DFT results

formula  symmetry  system  functional  remark  result  experiment
cubic perovskite strontium cobaltite  -  -2.4% biaxial strain in the (001) plane  HSE06 hybrid DFT  -  largest local spin magnetic moment μ_spin 2.007 μB  SrCoO3 (cubic perovskite, Pm-3m): ordered moment = 2.5 μB (single crystal, for Co, high-pressure synthesis)
Mg5Hg3S4Se4  R3m  -  PET-OMat-S (machine-learned potential)  -  c44 13.97 GPa; Poisson's ratio from the Hill-averaged bulk and shear moduli 0.351; polycrystalline P-wave velocity 3.859 km s⁻¹; isotropic aggregate VS 1.851 km s⁻¹; elastic Debye temperature θD 208.1 K  -
B2 RuAl  Pm-3m  -  DFT (PBEsol)  -  atomic volume 13.2 A^3/atom  volume = 13.39 Å³/atom (diffraction)
PdNi3  Pmmm  -  EAM (force field)  -  bulk modulus K 151 GPa  -
cesium peroxide  Immm  +3% uniaxial strain along [001], other dimensions held  DFT (PBE)  -  electron band mass 0.61 m0  -
Ga2NP  P3m1  -1.2% biaxial strain in the (0001) plane  DFT (PBEsol)  -  lattice parameter along the a axis 3.461 Å; lattice parameter c 5.874 Å; crystallographic density Dx 5.027 g/cm³; mean nearest-neighbour (NN) spacing 2.055 Å; shortest P–neighbor distance in the first coordination shell 2.242 Å; distance from P to its farthest first-shell neighbor 2.353 Å  -
GeZrBi2Br2  -  two-dimensional crystal  MS2  doubtful  near-Fermi-level density of states (DOS, window half-width ≈ 0.2 eV) 0.477 states/eV per atom  -
LuVCd  Fmm2  -  SCAN  -  total magnetic moment per atom 0.00 Bohr magnetons per atom  -
GeSi2C2Sn  P3m1  +1.6% uniaxial strain along [11-20]  SevenNet-0 (machine-learned potential)  -  atomic volume 15.7 A^3/atom  -
MgZnO2  Cm  -  MACE-MPA-0+D3(BJ) (machine-learned potential)  -  formation energy per atom -2.21 eV/atom  -
Sr2HfRuO6  I4/m  +2% biaxial strain in the (001) plane, other dimensions held  DFT (PBEsol)  -  total magnetic moment per atom 0.20 Bohr magnetons per atom  -
Zn2SSe  P3m1  +3% biaxial strain in the (0001) plane  Stillinger-Weber (force field)  -  atomic volume 22.2 A^3/atom  -
Hf3V2N5  Immm  -  PET-OMat-S (machine-learned potential)  -  atomic volume 10.7 A^3/atom  -
ordered In0.75Ga0.25P  Amm2  +3.38% shear strain between [100] and [010]  DFT (PBEsol)  without LO-TO splitting  highest optical phonon frequency at Γ 339 cm-1  -
ZrTiO4  P21  -  DFT (PBEsol)  -  atomic volume 10.6 A^3/atom  -
ordered ReS0.5Se1.5  P-6m2  on the lattice of W2SSe3  PBE+D3(BJ)  -  near-Fermi-level density of states (DOS, window half-width ≈ 0.4 eV) 0.829 states/eV per atom; largest local spin magnetic moment μ_spin 0.000 μB  -
alumina  R-3  +3% shear strain between [1-100] and [0001]  DFT (PBEsol)  -  strain energy 2.428 meV/atom; shear stress component 2.841 GPa  -
auricupride (AuCu3)  -  at 16 GPa  PW91  -  atomic volume 12.5 A^3/atom  AuCu3 (Pm-3m) at ambient pressure: volume = 13.08 Å³/atom (diffraction)
NbSiC2  P63mc  -  PET-OMat-S (machine-learned potential)  without LO-TO splitting  highest optical phonon frequency at Γ 715 cm-1  -
Ba2S3  I41md  -  PBE+D3  -  bulk modulus K 35 GPa  -
In2AlP2As  P3m1  -  DFT-LDA  doubtful  ε∞ (isotropic average) 12.78; mean long-wavelength refractive index 3.575  -
Co2FeAl  Fm-3m  -  DFT (PBEsol)  -  atomic volume 11.2 A^3/atom  -
rock-salt germanium selenide  Fm-3m  -  PET-MAD-S 1.6 (machine-learned potential)  -  Voigt–Reuss–Hill shear modulus 37.18 GPa; isotropic Young's modulus in the Voigt–Reuss–Hill (VRH) scheme 91.88 GPa; c11 154.6 GPa; c12 9.58 GPa; c44 22.94 GPa; Poisson's ratio from the Hill-averaged bulk and shear moduli 0.236  -
RuCo2Si6  P-3m1  -  MACE-MPA-0 (machine-learned potential)  without LO-TO splitting  highest optical phonon frequency at Γ 355 cm-1  -